{"formula": "ScPtCu2", "sg": "P4/mmm", "xc": "PBEsol", "lowest q = 0 optical phonon frequency ν_opt (minus sign if imaginary) [cm⁻¹]": 127.8}
{"formula": "MgLuPd4In2", "sg": "R-3m", "case": "+1.5% strain applied along the [0001] axis", "xc": "LDA (VWN)", "electronic density of states near the Fermi level (within about 0.2 eV) [states/eV per atom]": 0.383}
{"formula": "MoAu5", "sg": "P-62m", "xc": "r2SCAN", "net magnetic moment μ [μ_B/atom]": 0.18}
{"formula": "MgCd2Zn3Te6", "sg": "Cm", "case": "-0.75% isotropic strain within the (010) plane", "xc": "GW (G0W0 from r2SCAN)", "computed smallest direct gap [eV]": 2.086}
{"formula": "Rb4MoS4", "sg": "P-43m", "xc": "r2SCAN", "maximum site-projected spin moment [μ_B]": 1.475}
{"formula": "BaLa2PbO6", "sg": "R-3", "xc": "PBEsol", "computed bandgap energy [eV]": 2.16}
{"formula": "C10H12O8", "sg": "P-1", "case": "under 3 GPa pressure", "xc": "r2SCAN+D3(BJ)", "m_h* (harmonic average over directions) [m_0]": 3.693}
{"formula": "Fr4K2ICl5", "sg": "P-3m1", "case": "under 4 GPa pressure", "xc": "PBEsol", "m_e* [m_0]": 0.38}
{"formula": "YScCO", "sg": "R-3m", "xc": "SevenNet-0 (machine-learned potential)", "second-order elastic constant C44 [GPa]": 49.60, "Poisson's ratio (Voigt–Reuss–Hill average)": 0.321, "longitudinal wave velocity of the polycrystalline aggregate [km s⁻¹]": 7.035, "transverse wave speed c_T in a polycrystalline solid [km s⁻¹]": 3.609, "Θ_D (elastic) [K]": 481.7}
{"formula": "RbCrVCl6", "sg": "P312", "xc": "HSE06", "computed bandgap energy [eV]": 1.66}
{"formula": "Nb2MoAu2", "sg": "I4/mmm", "xc": "optB88-vdW", "remark": "doubtful: it includes the strain energy of another functional's geometry", "ΔH_f [eV per atom]": -0.18}
{"formula": "Fe2V2O7", "sg": "C2/c", "xc": "HSE06", "maximum site-projected spin moment [μ_B]": 3.483}
{"formula": "NiAgAl2", "sg": "Imm2", "xc": "r2SCAN", "electronic density of states near the Fermi level (within about 0.2 eV) [states/eV per atom]": 0.384, "average electron speed at the Fermi level [10⁵ m/s]": 6.965}
{"formula": "PdIn", "sg": "Pm-3m", "case": "+1.2% isotropic strain within the (110) plane", "xc": "GAM", "computed bandgap energy [eV]": 0.00, "experiment": "unstrained PdIn (B2, Pm-3m): band gap = 0 eV (a metal, no gap)"}
{"formula": "B5P2AsSb2", "sg": "P1", "case": "P1 order with 67% unlike pairs", "xc": "PBEsol", "volume [Å^3/atom]": 14.2}
{"formula": "MnPtSn", "sg": "F-43m", "case": "in the UPtSn lattice", "xc": "r2SCAN", "bulk modulus [GPa]": 31}
{"formula": "Ca4PtAg", "sg": "C2/c", "case": "+1.6% isotropic strain within the (001) plane", "xc": "PBEsol", "volume [Å^3/atom]": 29.5}
{"formula": "Zr3GeO8", "sg": "I-42m", "xc": "PBEsol", "volume [Å^3/atom]": 10.8, "experiment": "volume = 10.91 Å³/atom (diffraction)"}
{"formula": "LaIrBiO6", "sg": "P-31c", "case": "in the LaIrSbO6 lattice", "xc": "HSE06", "net magnetic moment μ [μ_B/atom]": 0.11}
{"formula": "Cu2Al3", "sg": "I4/mmm", "xc": "r2SCAN+rVV10", "electronic density of states near the Fermi level (within about 0.2 eV) [states/eV per atom]": 0.328}
{"formula": "CrMoP2", "sg": "P-6m2", "case": "P-6m2 chemical order, 12% hetero-pairs", "xc": "PBEsol", "electronic density of states near the Fermi level (within about 0.4 eV) [states/eV per atom]": 0.529}
{"formula": "Ag2ZnSiSSe3", "sg": "Cm", "xc": "HSE06", "computed smallest direct gap [eV]": 1.935}
{"formula": "Ga4Al3N2As5", "sg": "Imm2", "xc": "GFN1-xTB (tight binding)", "volume [Å^3/atom]": 19.4}
{"formula": "Sc3Zn2In", "sg": "P4/mmm", "xc": "BEEF-vdW", "bulk modulus [GPa]": 69}